Mn4BiAs2 (manganese bismuth arsenide) in P6_3/mmc | DFT (r2SCAN) | elastic shear modulus 25 GPa | Young's modulus (Y) 66 GPa
rock-salt MnN in Fm-3m | r2SCAN with spin-orbit coupling in second variation | r2SCAN m_orb at the site with the largest local moment -0.009 μ_B
In4Sb3 (indium antimonide) in R3m | r2SCAN+rVV10 | magnetic moment 0.00 μ_B/atom
ScS2 (scandium sulfide) in C2/c | r2SCAN+rVV10 | calculated minimum vertical gap between the valence and conduction bands 0.97 eV
rhombohedral LaAlO3 | hybrid DFT (HSE06) | calculated minimum vertical gap between the valence and conduction bands 5.37 eV [experiment: band gap 5.5 eV (rhombohedral perovskite, single crystal, 300 K, VUV optical absorption)]
Y-V-Co compound YVCo3 in Pmmn | DFT (r2SCAN) | calculated density 6.83 g/cm^3 | decomposition energy (negative if stable) 50 meV per atom | cohesive energy 4.69 eV per atom | DOS at the Fermi level 0.46 per eV per atom
LaSc2N3 (lanthanum scandium nitride) in Pm | DFT (r2SCAN) | calculated density 4.94 g/cm^3 | decomposition energy (negative if stable) 78 meV per atom | cohesive energy 6.28 eV per atom
TlHg3O2F3 in P6_3mc | DFT (r2SCAN) | ε_elec from r2SCAN 5.36
CaYTe2 (calcium yttrium telluride) in P6_3/mmc | r2SCAN+rVV10 (remark: the magnetic order is undecided) | maximum on-site magnetic moment 0.28 μ_B | saturation magnetisation μ_0M_s 0.00 T | unsigned degree of spin polarisation at EF 0.00 % | FM stabilisation energy against the most favourable competing order 0.0 meV per magnetic atom
Ti-Ta-Mn compound Ti4Ta3Mn in Im-3m, double counting: fixed, bands: r2scan, kelvin: 600 | r2SCAN+DMFT at 600 K with a fixed double counting | magnetic-ion character at the poorer band edge in DMFT, set to 0 if gapless or if a wide band determines the gap 0.00 %
Mn-Al compound MnAl2 in Immm, (101) surface plane | DFT (r2SCAN) | surface energy 1.19 J/m^2
L12 MnPd3 in Pm-3m | DFT (r2SCAN) (remark: the magnetic order is undecided) | maximum on-site magnetic moment 4.18 μ_B | saturation magnetisation μ_0M_s 0.00 T | unsigned degree of spin polarisation at EF 0.00 % | FM stabilisation energy against the most favourable competing order -4 meV per magnetic atom [experiment: MnPd3 (tetragonal, I4/mmm): ordered moment 4.1 μB (for Mn, 77 K)]
Hf2Zr2Mn6InGa in P2 | DFT (r2SCAN) | bulk modulus K 96 GPa
ZnCrTiSe3S in Cm | r2SCAN+rVV10 | calculated density 5.10 g/cm^3 | decomposition energy (negative if stable) 22 meV per atom | cohesive energy 4.17 eV per atom
CrGa in Pnma, (010) surface | DFT (r2SCAN) | surface energy 1.11 J/m^2
OsSbTe in P21 | r2SCAN+rVV10 | elastic shear modulus 90 GPa | Young's modulus (Y) 221 GPa